Calculated properties

- TiNbO4(010) surface (Cmmm), slab thickness = 10.0 Å: PET-MAD-S 1.6 (machine-learned potential) surface energy 0.65 J/m²
- Zr2Pt2GeSi(11-20) surface (R3m), slab thickness = 8.7 Å: HSE06@PBE (remark: doubtful: the step to a band edge, which was taken from another method's bands, may not hold here) calculated smallest direct gap 0.301 eV
- cubic RbCdF3, neutral Cd vacancy, 40-atom simulation cell: optB88-vdW (remark: doubtful: the moment doesn't fit the electron count, so bands are partly filled on this k-mesh) net spin moment of the cell 0.613 μB, largest spin moment on one atom 0.042 μB
- InGaSSe (P3m1), free-standing 2D crystal, number of layers: 4: PET-MAD-S 1.6+D3(BJ) (machine-learned potential) cleavage energy 0.32 J/m²
- Sn2ZrPtS4Se4, neutral Sn-on-Se antisite defect (next to 1 Pt and 2 Sn) in a sheet, pure-element reservoirs, 36-atom supercell: PBEsol defect formation energy 0.90 eV
- Na2SiO3 (Cmc21), neutral Na vacancy, pure-element reservoirs, 36-atom supercell: LDA (remark: doubtful: it includes the strain energy of another functional's geometry) defect formation energy 4.61 eV
- Mg5Au (R32), (10-10) surface, 9.3 Å film: PBE work function 3.54 eV
- FeSi-type CrSi: PBEsol volume 11.8 Å³ per atom [observed: volume = 12.33 Å³/atom (diffraction)]
- GeSiCSn(11-20) surface (P3m1), slab thickness = 7.4 Å: PBEsol calculated band gap 0.26 eV
- PbSnSSe(11-20) surface (R3m), slab thickness = 6.4 Å: PBE electron affinity 3.91 eV
- ZrTiN2 (Cmmm), neutral Ti vacancy (site 2 of 2), 32-atom simulation cell: PBEsol density of states within about 0.4 eV of the Fermi level 0.343 states/eV per atom
- Ge2BiSbTe5(010) surface (Cm), slab thickness = 9.1 Å: PBE (remark: doubtful: it includes the strain energy of another functional's geometry) surface energy 0.18 J/m²
- GaAlNP (Pm), O substituting for N (next to 3 Al and 1 Ga), 1 in 8: PBEsol lattice constant a 5.736 Å, lattice constant b 3.489 Å, lattice constant c 6.276 Å, mean distance from the doped site to its 4 nearest neighbours 2.193 Å, change in volume per atom 3.031 %
- BiPd (P63/mmc), (11-20) surface, 8.6 Å film: WC density of states within about 0.2 eV of the Fermi level 0.540 states/eV per atom
- Ge2Si (F222), neutral Si-on-Ge antisite defect (next to 2 Ge and 2 Si), -1% biaxial strain in the (110) plane (cubic {100}), 30-atom supercell: PBEsol calculated widest gap near the Fermi level 0.309 eV, calculated gap between filled and empty levels 0.309 eV
- dolomite-type BaB2TiO6, neutral B vacancy, 30-atom simulation cell: HSE06 (remark: doubtful) calculated widest gap near the Fermi level 1.984 eV